First-principles data

Task: estimate the LDA result for a Ga dopant on a Zn site in ZnSn3O4 (I4mm, no. 107) (sublattice concentration 1/4).
Answer: net spin moment of the cell 1 μB and largest spin moment on one atom 0.523 μB

Q: What does HSE06@PBE give for a 2D form of HfSSe (P3m1, no. 156) (2-layer stack)?
A: The electron affinity is 4.73 eV.

Task: estimate the revPBE result for ordered Si1.5Ge0.5C (Cm, no. 8) (remark: doubtful).
Answer: density of states within about 0.4 eV of the Fermi level 0.159 states/eV per atom

Q: What does r2SCAN+D3(BJ) give for Bi2Sb2Se3Te3 (R3m)?
A: The calculated widest gap near the Fermi level is 0.407 eV and the calculated gap between filled and empty levels is 0.407 eV.

Task: estimate the r2SCAN result for a neutral Sn-on-I antisite in Cs2SnI6 (Fm-3m) (36-atom cell).
Answer: mean outward shift of the defect site's first shell of neighbours 0.076 Å and largest shift of a host atom 0.535 Å

Task: estimate the PBE+U result for the (10-10) surface of wurtzite ZnSe (P63mc) (13.8 Å film).
Answer: ionization energy 5.86 eV
Experiment gives ZnSe (F-43m) an ionisation energy of 6.82 eV (vacuum-cleaved surface).

Q: What does PBE give for GeSiCSn (P3m1)?
A: The volume is 19.0 Å³/atom.

Task: estimate the PBE result for the (10-10) surface of 4H-SiC (P63mc) (10.7 Å film, hydrogen-capped).
Answer: surface energy relative to the bulk and H2 molecules -0.067 J/m²

Q: What does revPBE give for a (10-11) slab of rubidium carbonate (P63/mcm, no. 193) (6.1-Å-thick slab)?
A: The electron affinity is 0.87 eV.

Q: What does HSE06@PBE give for a 2D form of ordered GaTe0.5Se0.5 (P-3m1, no. 164) (1 monolayer)?
A: The calculated smallest direct gap is 1.927 eV.
As measured, GaTe0.5Se0.5 (alloy, monoclinic, C2/m) has a band gap of 1.8 eV (nanostructure, photoluminescence).

Q: What does r2SCAN+D3(BJ)+SOC give for a 2D form of zirconium ditelluride (P-3m1, no. 164) (1 monolayer)?
A: The calculated band gap is 0.00 eV.

Task: estimate the SevenNet-l3i5 (machine-learned potential) result for Zn4Se2TeS (I-42m, no. 121).
Answer: energy of formation -0.66 eV/atom

Q: What does PBE give for a Ge dopant on a P site in Cs2TiPS (P2/m, no. 10) (sublattice concentration 1/5)?
A: The lattice constant a is 3.565 Å, the lattice constant b is 11.84 Å, the lattice constant c is 3.764 Å, the mean distance from the doped site to its 4 nearest neighbours is 2.693 Å and the change in volume per atom is 1.049 %.

Q: What does MS2 give for ordered Sn0.375Si0.625 (P-43m, no. 215)?
A: The mean electron mass is 0.18 m_e.

Q: What does PBEsol give for a (0001) slab of D019 Ni3Sn (10.6-Å-thick slab) (remark: doubtful: it includes the strain energy of another functional's geometry)?
A: The surface energy is 1.71 J/m2.

Q: What does SevenNet-l3i5 (machine-learned potential) give for InAl3O6 (R3)?
A: The elastic constant C44 is 94.50 GPa, the Poisson's ratio (Hill average) is 0.277, the longitudinal speed of sound in a polycrystal is 8.292 km/s, the transverse speed of sound in a polycrystal is 4.605 km/s and the elastic Debye temperature is 715.1 K.

Q: What does HSE06@PBE give for an As dopant on a Te site in Cs3TeF (Pm-3m, no. 221) (sublattice concentration 1/7) (remark: doubtful: the run may have ended in a false, metastable or unconverged electronic or spin state)?
A: The calculated widest gap near the Fermi level is 1.668 eV and the calculated gap between filled and empty levels is 0.000 eV.

Task: estimate the HSE06@PBE result for the (100) surface of MgHg2Te3 (I-4m2) (4.6 Å film).
Answer: calculated smallest direct gap 2.167 eV

Q: What does PBE give for a (100) slab of In2AlP2As (Imm2, no. 44) (6.2-Å-thick slab)?
A: The electron affinity is 4.63 eV.

Q: What does HSE06@PBE give for a 2D form of ordered Sb2Te0.25S2.75?
A: The calculated band gap is 1.48 eV.

Q: What does SevenNet-0+D3(BJ) (machine-learned potential) give for Bi3SbTe6 (Pm, no. 6)?
A: The energy of formation is -0.23 eV/atom.

Q: What does LDA give for TaNbC2 (P4/mmm)?
A: The volume is 10.7 Å³/atom.

Q: What does r2SCAN+rVV10 give for a (010) slab of GeSiN2O (Cm, no. 8) (4.5-Å-thick slab)?
A: The surface energy is 2.39 J/m2.

Q: What does HSE06@PBE give for a 2D form of InGa2Al3Te6?
A: The calculated band gap is 2.39 eV.